Formula  Symmetry  Case  Method  Remark  Result  expt.
Hf₂CN  P4/mmm  (110) surface, 4.6-Å-thick slab  MACE-MPA-0 (machine-learned potential)  -  surface energy per unit area 1.78 J/m2  -
common salt  -  (110) surface, 16.1-Å-thick slab  MS2  -  ionization potential (IP) 6.51 eV  NaCl (Fm-3m): ionisation energy 9 eV
HfTiS2Se2  Cm  sheet, 2 layers  LDA  doubtful  electron work function 5.72 eV  -
AlIn3NSb3  R3m  Si substituting for N, under +1.2% of biaxial strain in the (0001) plane (on the ordered crystal's own axes), 1 in 4  PBEsol  -  theoretical highest occupied to lowest unoccupied eigenvalue gap 0.000 eV  -
zinc tin trioxide  C2/m  (001) surface, 11.8-Å-thick slab  PBEsol  -  theoretical minimum direct band gap 1.644 eV  bulk ZnSnO3 (R-3): band gap 3.7 eV (powder, optical absorption)
gold monoselenide  C2/m  (010) surface, 7.5-Å-thick slab  LDA  -  surface energy per unit area 0.95 J/m2  -
Ge₂MoCrTe₆  R3  -  PBE  -  total magnetic moment per atom 0.53 μB per atom  -
t-hafnium(IV) oxide  -  (100) surface, 7.1-Å-thick slab  HSE06@PBE  -  theoretical minimum direct band gap 5.658 eV  bulk HfO2 (phase not stated): smallest direct gap 5.9 eV
CsK3Cl4  Pm-3m  neutral Cl vacancy (next to 6 K), 32-atom cell  PBE  -  mean outward relaxation of the nearest neighbours around the defect 0.084 Å; largest host-atom relaxation distance 0.084 Å  -
MgIn5  -  (10-10) film, about 10 Å thick ({11-20} on the underlying hexagonal axes), with Cd for the outermost In  LDA  doubtful  electronic DOS in a window of about ±0.2 eV centered on the Fermi energy 0.462 states/eV per atom  -
rutile GeO2  P42/mnm  neutral Ge vacancy, 24-atom cell, O-rich  PBEsol  doubtful  E_form 6.43 eV  -
silver tetrachloroaluminate  C2/m  nanosheet, 2L  LDA  -  electron affinity χ 3.81 eV  -
ZrTi₃VN₅  I4mm  -  PBE  -  lattice constant a 3.053 Å; lattice constant c 21.57 Å; density ρ 5.880 g/cm3; mean NN distance 2.085 Å; shortest interatomic distance 2.047 Å  -
SbNbS₄  P2/m  -  SevenNet-0 (machine-learned potential)  doubtful: it includes the strain energy of another functional's geometry  E_f -0.55 eV atom⁻¹  -
HfSiC2  P3m1  In substituting for Si (site 3 of 3), 1 in 9  HSE03  doubtful  net spin magnetization integrated over the cell 0.000 Bohr magnetons; maximum local spin moment 0.000 Bohr magnetons  -
LiBiSeTe  Pmn2₁  (100) surface, 4.4-Å-thick slab  PBEsol  -  ionization potential (IP) 4.88 eV  -
AgCuCl₂  P3m1  (112̄0) surface, 7.9-Å-thick slab  PBE  -  mean NN distance 2.342 Å; slab thickness d between the centres of the outermost atoms 6.199 Å; shortest interatomic distance 2.235 Å  -
hafnium(IV) silicate  Pmn2₁  (100) surface, 7.5-Å-thick slab  HSE06@PBE  -  theoretical band gap 5.16 eV  bulk HfSiO4 (amorphous): band gap 6.0 eV
Ca₄F₆BrCl  Pm  -  r2SCAN  doubtful: it includes the strain energy of another functional's geometry  ΔH_mix relative to Ca₂F₃Cl (R3m) and Ca₂F₃Br (R3m) 2.209 meV per atom  -
GaAlP2  I-42d  neutral P-on-Ga antisite, 32-atom cell, from the pure elements  LDA  doubtful: it includes the strain energy of another functional's geometry  E_form 2.44 eV  -
TiSn₄S₁₀  C2/m  nanosheet, 2L  LDA  -  cleavage energy 0.26 J/m2  -
cerussite (lead(II) carbonate)  -  (010) surface, 10.3-Å-thick slab  PBE  -  ionization potential (IP) 6.74 eV  -
PtNiSi₂  P4mm  (110) surface, 6.9-Å-thick slab  r2SCAN  doubtful  electron work function 5.00 eV  -
NiFe  Pmma  (001) surface, 8.6-Å-thick slab  r2SCAN  -  theoretical band gap 0.00 eV  -